Calculated properties

As measured, TaGe2 (P6222) has a volume of 15.79 Å³/atom (diffraction). Calculations on CrSi2-type TaGe$_2$ with GGA-PBEsol yield a volume of 15.8 Å³/atom.
With HSE06+D3(BJ), we obtain for trigonal Zr$_3$S$_4$Se$_2$ (P3m1) a volume of 22.2 Å³/atom.
With PET-MAD-S 1.6 (machine-learned potential), we obtain for GaAlB2N4 (R3m) (-1% biaxial strain in the (0001) plane) a volume of 8.2 Å³/atom.
Calculations on orthorhombic MoAl (Pmma) with rVV10 yield a volume of 15.6 Å³/atom.
With GGA-PBEsol, we obtain for tetragonal Lu$_2$ScInN$_4$ (P4/mmm) a volume of 12.6 Å³/atom.
With MS0, we obtain for tetragonal WNi$_3$Mg$_2$ (P4/mmm) a volume of 13.2 Å³/atom.
Calculations on hexagonal ZnNi$_2$Cu$_3$ (P6/mmm) with r2SCAN+rVV10 yield a volume of 12.4 Å³/atom.
Calculations on hexagonal Hf$_4$C$_2$AsTe (P-6m2) with SevenNet-l3i5 (machine-learned potential) yield a volume of 16.8 Å³/atom.
Calculations on TaIrPtZn (I-4m2) with r2SCAN+rVV10 yield a volume of 14.8 Å³/atom.
With PET-OMat-S (machine-learned potential), we obtain for VMo2 (P-3m1) a volume of 15.0 Å³/atom.
Calculations on orthorhombic InGaPAs (P222$_1$) with GGA-PBEsol yield a volume of 24.0 Å³/atom.
In the lab, unstrained Mg2PN3 (Cmc21) shows a volume of 10.87 Å³/atom (diffraction). With MACE-MPA-0 (machine-learned potential), we obtain for orthorhombic Mg$_2$PN$_3$ (Cmc2$_1$) (-0.5% uniaxial strain along [001]) a volume of 11.0 Å³/atom.
As measured, unstrained AgF2 (Pbca) has a volume of 13.59 Å³/atom (diffraction). With GGA-PBEsol, we obtain for monoclinic AgF$_2$ (P2$_1$/c) (-0.5% biaxial strain in the (001) plane) a volume of 14.9 Å³/atom.
Calculations on orthorhombic SrCdF$_4$ (Cmc2$_1$) with WC (remark: doubtful: it relaxed to a cell whose proportions differ from the given one's by over 8%) yield a volume of 14.8 Å³/atom.
Calculations on SrCu2Al (R-3m) with vdW-DF2 yield a volume of 22.7 Å³/atom.
With r2SCAN meta-GGA, we obtain for tetragonal La$_4$PdAg$_3$ (P4/mmm) a volume of 27.0 Å³/atom.